Simulation summary

Within PBE0, Mg$_2$SeTe (R3m, no. 160) is found to have a theoretical band gap E$_g$ of 3.26 eV.

Within HSE06@PBE, CaMg$_2$Bi$_2$ (P$\bar{3}$m1, no. 164) is found to have a theoretical band gap E$_g$ of 1.16 eV.

InGaPAs (R3m) (-0.5% biaxial strain in the (0001) plane) was studied in HSE06@PBE, where its theoretical band gap E$_g$ equals 0.79 eV.

PtTe (R-3m) was studied in DFT (LDA), where its theoretical band gap E$_g$ equals 0.00 eV. Experiment gives it a band gap of 0 eV (a metal, no gap).

Mg4NPCl2 (I-4m2) was studied in AM05, where its theoretical band gap E$_g$ equals 1.49 eV.

wurtzite gallium(III) nitride (P6$_3$mc, no. 186) was studied in LAK, where its theoretical band gap E$_g$ equals 2.50 eV. In the lab, GaN (P63mc) shows a band gap of 3.44 eV (direct).

Within DFT-PBE, a freestanding sheet of Ga$_2$TeSe (+0.5% biaxial strain in its plane) is found to have a theoretical band gap E$_g$ of 1.25 eV.

A sheet of SnPtS4 was studied in DFT-HSE06, where its theoretical band gap E$_g$ equals 2.18 eV.

Within DFT-r2SCAN, Ga3Al3As5Sb (Cm) (-1% biaxial strain in the (001) plane) is found to have a theoretical band gap E$_g$ of 0.96 eV.

Within DFT-PBEsol, orthorhombic tridymite (silicon dioxide) (C222$_1$, no. 20) is found to have a theoretical band gap E$_g$ of 5.53 eV. In experiments on SiO2 (quartz, P3121), the band gap is 9.0 eV (approximate).

Within optB88-vdW, AuPdSi$_2$ (Cmcm, no. 63) is found to have a theoretical band gap E$_g$ of 0.00 eV.

Within HSE06@PBE, layered α-lithium metaaluminate (+0.5% uniaxial strain along [0001]) is found to have a theoretical band gap E$_g$ of 8.30 eV.

Within DFT-PBE, LuAl$_3$O$_6$ (R3, no. 146) is found to have a theoretical band gap E$_g$ of 4.88 eV.

Within DFT-r2SCAN, MnTe (P63/mmc) (at 4 GPa) is found to have a theoretical band gap E$_g$ of 0.00 eV. Experimentally, MnTe (P63/mmc) has a band gap of 1.3 eV (roughly, an indirect gap, at liquid-helium temperature, on a bulk sample).

Within DFT-PBEsol, a freestanding sheet of SnZnSe$_2$ is found to have a theoretical band gap E$_g$ of 1.46 eV.

Within DFT-r2SCAN, palmierite-type Ba$_3$Nb$_2$O$_8$ (+4.5% uniaxial strain along [1-100]) is found to have a theoretical band gap E$_g$ of 5.18 eV.

Nb$_7$MoN$_8$ (Pmm2, no. 25) (+2.4% biaxial strain in the (010) plane, other dimensions held) was studied in rev-vdW-DF2, where its theoretical band gap E$_g$ equals 0.00 eV.

LuF$_3$ (lutetium trifluoride) (P$\bar{3}$c1, no. 165) (+1.2% uniaxial strain along [0001]) was studied in DFT-PBE, where its theoretical band gap E$_g$ equals 8.21 eV.

HfSiO$_4$ (hafnium orthosilicate) (F$\bar{4}$3m, no. 216) was studied in DFT-PBE, where its theoretical band gap E$_g$ equals 4.96 eV. In experiments on HfSiO4 (amorphous), the band gap is 6.0 eV.

AlSb (F-43m) (-1% uniaxial strain along [111]) was studied in DFT-PBEsol (remark: doubtful: the k-points may have missed a band edge, or a crossing of bands), where its theoretical band gap E$_g$ equals 1.05 eV. In the lab, unstrained AlSb (zincblende, F-43m) shows a band gap of 1.58 eV (300 K).

Within DFT-PBE, WMoZn$_{12}$ (R$\bar{3}$m, no. 166) is found to have a theoretical band gap E$_g$ of 0.00 eV.

TaTiSi$_2$ (R$\bar{3}$m, no. 166) (on the lattice of WTiSi2) was studied in DFT-PBEsol, where its theoretical band gap E$_g$ equals 0.00 eV.

MgCdZn$_2$S$_4$ (P3m1, no. 156) (+3% uniaxial strain along [0001], other dimensions held) was studied in PBE0@PBE, where its theoretical band gap E$_g$ equals 3.31 eV.

clausthalite (lead(II) selenide) (-2% biaxial strain in the (001) plane) was studied in GW (G0W0 from LDA), where its theoretical band gap E$_g$ equals 0.28 eV. In the lab, unstrained PbSe (Fm-3m) shows a band gap of 0.28 eV (300 K).

Within DFT-HSE06, ScInAl$_2$N$_4$ (I$\bar{4}$, no. 82) (-1.2% uniaxial strain along [001]) is found to have a theoretical band gap E$_g$ of 3.83 eV.

Within HSE03, CuBiF$_4$ (R$\bar{3}$m, no. 166) (at 5 GPa) is found to have a theoretical band gap E$_g$ of 2.25 eV.

Cu$_2$BiCl (R3m, no. 160) was studied in RPBE, where its theoretical band gap E$_g$ equals 0.00 eV.

Ge2InSbTe5 (R3m) was studied in DFT (LDA), where its theoretical band gap E$_g$ equals 0.00 eV.

Within DFT-PBE, KZnP (P63/mmc) (-1% biaxial strain in the (0001) plane) is found to have a theoretical band gap E$_g$ of 0.88 eV.

LiNbO3 (C2/m) was studied in HSE06@PBE, where its theoretical band gap E$_g$ equals 5.61 eV. Experimentally, LiNbO3 (R3c) has an optical gap of 3.78 eV.

SrCaHfZrO$_6$ (F$\bar{4}$3m, no. 216) (at 12 GPa) was studied in HSE06@PBE, where its theoretical band gap E$_g$ equals 5.50 eV.

Hg2SSe (R3m) (on the lattice of Cd2SSe) was studied in DFT (LDA), where its theoretical band gap E$_g$ equals 0.00 eV.